crystal, space group, case, theory, remark, result, measured
Mg4NiTl, "I422, tetragonal", -, PET-OMat-S (machine-learned potential), -, wavenumber of the lowest-lying optical phonon at the Brillouin zone centre (negative if imaginary) 54.78 cm⁻¹, -
AgCd2GaO4, "Pmn21, orthorhombic", -, MACE-MPA-0 (machine-learned potential), -, wavenumber of the lowest-lying optical phonon at the Brillouin zone centre (negative if imaginary) 41.65 cm⁻¹, -
zircon-type ZrSiO4, -, -, PBEsol, -, calculated band gap 4.69 eV, "band gap 6.5 eV (body-centred tetragonal, approximate)"
scandium orthoniobate (ScNbO4), "C2/m, monoclinic", "+2.4% biaxial strain in the (001) plane, other dimensions held", MACE-MPA-0 (machine-learned potential), -, strain energy E_s 17.58 meV/atom; average in-plane stress (σ_xx + σ_yy)/2 (tensile > 0) 7.813 GPa, -
SnPtO4, "P2/m, monoclinic", -, PBEsol, -, atomic volume 11.5 Å³/atom, -
ZrFeRhGa, "F-43m, cubic", "+1.5% biaxial strain in the (001) plane, other dimensions held", LDA (VWN), -, DOS near E_F (about ±0.2 eV) 0.198 states/eV per atom; ⟨v_F⟩ 2.733 10⁵ m/s, -
Ba2LaRuO6, "P-1, triclinic", -, r2SCAN, not the ground state, atomic volume 15.7 Å³/atom, volume 15.59 Å³/atom (diffraction)
Ag2HgGeS4, I-42m, -, PET-OMat-S (machine-learned potential), -, E_form -0.22 eV/atom, -